DFT results

Within PW91, MnP-type PdSi (100) (11.2 Å film) (remark: doubtful: it includes the strain energy of another functional's geometry) is found to have a γ_surf of 1.47 J/m².
Within DFT (PBE), the (100) surface of PtNiAl2 intermetallic (space group Pmn21, No. 31) (4.1 Å film) is found to have an electron work function of 4.69 eV.
Within DFT (r2SCAN), Ge_N (next to 6 In) in yttrium indium nitride YIn3N4 (space group Pm-3m, No. 221) (1 in 16) is found to have a lattice constant a of 4.808 angstrom, an average distance from the dopant site to its 6 nearest neighbors of 2.584 angstrom and a lattice volume change on a per-atom basis of 4.852 %.
Within DFT-LDA, Ge_C in 2H-SiC (space group P63mc, No. 186) (1 in 18) is found to have a theoretical widest band gap in the vicinity of the Fermi level of 1.629 eV and a theoretical energy gap between occupied and unoccupied states of 1.629 eV. In the lab, undoped SiC (2H, P63mc) shows a band gap of 3.3 eV.
α-V2O5 was studied in r2SCAN+rVV10, where its theoretical lowest direct band-gap energy E_dir equals 2.369 eV. Measurements on it find a smallest direct gap of 2.3 eV (powder, diffuse reflectance).
F_i^{×} in 2H-WSe2 (under +2.4% of biaxial strain in the (0001) plane, 24-atom cell) was studied in optB88-vdW, where its theoretical widest band gap in the vicinity of the Fermi level equals 0.609 eV and its theoretical energy gap between occupied and unoccupied states equals 0.000 eV. Experimentally, undoped WSe2 (2H, P63/mmc) has a band gap of 1.2 eV.
Within DFT (r2SCAN), 2H-ZnS is found to have a theoretical band-gap energy of 2.86 eV. Experimentally, it has a band gap of 3.91 eV (2H, 2 K, gap at Gamma).
ordered Ta0.5Nb0.5Ru (110) (space group P4/mmm, No. 123) (6.4 Å film) was studied in DFT (r2SCAN), where its mean density of states in a window of roughly ±0.2 eV centred on EF equals 0.729 states/eV per atom.
Within DFT (PBEsol), cubic ScN is found to have an average volume per atom of 11.1 Å3/atom. When it is measured, the volume is 10.94 Å³/atom (diffraction).
the barium tin lead sulfide Ba2SnPbS4 (space group P21, No. 4) was studied in DFT (r2SCAN), where its electron effective mass equals 0.38 m0.
Within DFT (PBEsol), the (100) surface of Ta2WMo2 intermetallic (space group C2/m, No. 12) (13.0 Å film) is found to have an average nearest-neighbor distance ⟨dNN⟩ of 2.643 angstrom, a film thickness (nucleus to nucleus) of 11.31 angstrom and a shortest interatomic distance of 2.537 angstrom.
Within PET-MAD-S 1.6 (machine-learned potential), Ca_Sr in β-SrSi2 (1 in 10) is found to have a substitution energy of 0.12 eV.
Hf2SSeTe2 (space group Cm) was studied in PBE+D3(BJ), where its mean density of states in a window of roughly ±0.4 eV centred on EF equals 0.184 states/eV per atom.
Within DFT (PBE), P_As (next to 4 Ga) in ordered Ga0.75Al0.25As (space group Amm2, No. 38) (1 in 16) is found to have a lattice constant a of 4.056 angstrom, a unit-cell parameter b of 8.102 angstrom, a c-axis lattice parameter of 11.44 angstrom, an average distance from the dopant site to its 4 nearest neighbors of 2.414 angstrom and a lattice volume change on a per-atom basis of -0.773 %.
Within r2SCAN+D3(BJ)-ATM, the (11-20) surface of Sc3AlN4 (space group R-3m) (4.6 Å film) is found to have a γ_surf of 3.41 J/m².
Within DFT (PBEsol), the indium aluminum phosphide InAl2P3 (space group Imm2, No. 44) is found to have a lattice constant a of 3.959 angstrom, a unit-cell parameter b of 11.87 angstrom and a c-axis lattice parameter of 5.602 angstrom.
Within DFT (PBEsol), ordered In0.5Ga0.5AlO3 (space group R3, No. 146) is found to have a bulk modulus B of 179 GPa.
The (111) surface of vacancy-ordered double perovskite K2PtBr6 (space group Fm-3m) (6.1 Å film) was studied in PET-OMat-S (machine-learned potential), where its γ_surf equals 0.03 J/m².
An ultrathin sheet of Ga2Al4Se3S3 was studied in DFT (PBE), where its theoretical band-gap energy equals 2.13 eV.
Bi_Se in BeCdSeTe (space group P3m1, No. 156) (1 in 9) was studied in DFT (PBE) (remark: doubtful: the moment doesn't fit the electron count, so bands are partly filled on this k-mesh), where its theoretical widest band gap in the vicinity of the Fermi level equals 0.658 eV and its theoretical energy gap between occupied and unoccupied states equals 0.000 eV.
Within HSE06@PBE, ordered Mg0.5Zn0.5O (11-20) (space group R-3m, No. 166) (6.0 Å film) is found to have a CBM depth below vacuum of 3.45 eV.
Within DFT (PBEsol), ordered Cd0.5Zn0.5Se (11-20) (space group P3m1, No. 156) (4.1 Å film) is found to have a γ_surf of 0.27 J/m².
Within DFT (PBEsol), O_C (next to 2 Hf and 4 Ti) in ordered Hf0.5Ti0.5C (space group P4/mmm, No. 123) (1 in 16) is found to have a substitution energy of -4.54 eV.
A (100)-cut slab of vanadium oxide VO2 (about 11 Å thick) was studied in vdW-DF-C09, where its net spin moment equals 0.33 μB per atom.
Na8SeS3 (space group Pm-3m) was studied in DFT (PBEsol), where its electron effective mass equals 0.27 m0.
Within DFT-LDA, the (10-10) surface of aluminum gallium nitride Al5GaN6 (space group P31m, No. 157) (9.4 Å film) is found to have an ionization energy of 6.11 eV.
Within PET-MAD-S 1.6 (machine-learned potential), the (100) surface of Ti4NbN5 (space group I4/m) (10.2 Å film) is found to have a γ_surf of 1.81 J/m².
Re2YSiC (space group Cmcm, No. 63) was studied in DFT (PBE), where its mean density of states in a window of roughly ±0.4 eV centred on EF equals 0.506 states/eV per atom.
Within r2SCAN+D3(BJ), hexagonal close-packed Lu (0001) (13.4 Å film) is found to have a theoretical band-gap energy of 0.00 eV. In experiments on bulk Lu (P63/mmc), the band gap is 0 eV (a metal, no gap).
Within PBE+D3(BJ), V_O^{×} (next to 1 I and 1 Mg) in MgI2O6 (space group P3, No. 143) (27-atom cell) is found to have an average nearest-neighbor outward relaxation at the defect site of 0.021 angstrom and a largest atomic shift in the host crystal of 0.276 angstrom.
Within DFT-LDA, the (0001) surface of Fe3Ni2 (space group R-3m) (8.2 Å film) (remark: doubtful: it includes the strain energy of another functional's geometry) is found to have a γ_surf of 3.13 J/m².
FeCu intermetallic (space group P4/mmm, No. 123) was studied in DFT (PBE) (remark: without LO-TO splitting), where its maximum zone-center phonon frequency (no LO-TO splitting) equals 307 cm-1.